Compound  System  Theory  Cell volume per atom [Å³/atom]  measured
half-Heusler ZrPtSn  -  r2SCAN  21.6  -
monoclinic lanthanum tantalate  uniaxial strain ε = +0.75% along [100]  PET-OMat-S (machine-learned potential)  14.0  unstrained LaTaO4 (P21/c): volume 13.63 Å³/atom (diffraction)